Calculated properties

1. La2In(001) surface (Pnma, orthorhombic), 14.6 Å film: r2SCAN work function Φ 3.20 eV
2. orthorhombic CdSnO3: OFR2 computed direct band gap 1.059 eV [measured: band gap 3.0 eV (powder)]
3. CrRh3, (100)-oriented film, about 8 Å thick, with Pt for the outermost Cr: LDA work function Φ 5.39 eV
4. ordered MoS1.5Se0.5 (R3m, rhombohedral), neutral S-on-Se antisite (S(Se)) (site 1 of 2), 36-atom cell, from the pure elements: HSE06+D3(BJ) (remark: doubtful: it includes the strain energy of another functional's geometry) E_form -0.43 eV
5. Cd2Hg2SeTe3 (Amm2): CAM-B3LYP computed maximum bandgap in the neighbourhood of the Fermi energy 2.620 eV, computed energy of the lowest unoccupied state relative to the highest occupied state 2.620 eV
6. MnFe2PtNi2 (Pm), Li substituting for Ni (next to 6 Fe, 2 Mn, 3 Ni and 1 Pt), 8.33% Li: HSE06 DOS within ~0.4 eV of EF 0.321 states/eV per atom, spin polarisation near the Fermi level -35.76 %, total magnetization of the cell 70.5 Bohr magnetons, largest on-site spin moment 3.973 Bohr magnetons
7. Au3Sn2Bi (P21/m), (010) surface, 8.4 Å film: MS0 (remark: doubtful: it includes the strain energy of another functional's geometry) γ_surf 0.57 J m⁻²
8. TaS2 (R-3m, rhombohedral), substitutional Mo impurity at the Ta site (Mo(Ta)), 1 in 8: HSE06+D3(BJ) DOS within ~0.4 eV of EF 0.381 states/eV per atom
9. Bi5SbSe3Te6 (Cm, monoclinic), free-standing 2D crystal, 2 layers: HSE06+D3(BJ) computed direct band gap 0.877 eV
10. Mg2LaTaN4 (Pmn21): HSE06 lattice parameter along the a axis 7.378 angstrom, lattice parameter b 5.940 angstrom, c 5.458 angstrom
11. chalcopyrite AgInS2 (I-42d, tetragonal), substitutional Bi impurity at the S site (Bi(S)), 1 in 16: RS-DDH computed maximum bandgap in the neighbourhood of the Fermi energy 1.067 eV, computed energy of the lowest unoccupied state relative to the highest occupied state 1.067 eV, total magnetization of the cell 1 Bohr magnetons, largest on-site spin moment 0.318 Bohr magnetons [measured: undoped AgInS2 (chalcopyrite, I-42d): band gap 1.9 eV (direct, at unspecified low temperature, electroreflectance)]
12. ordered Ba0.5Sr0.5, (10-10)-oriented film, about 11 Å thick: HSE06 computed bandgap energy 0.00 eV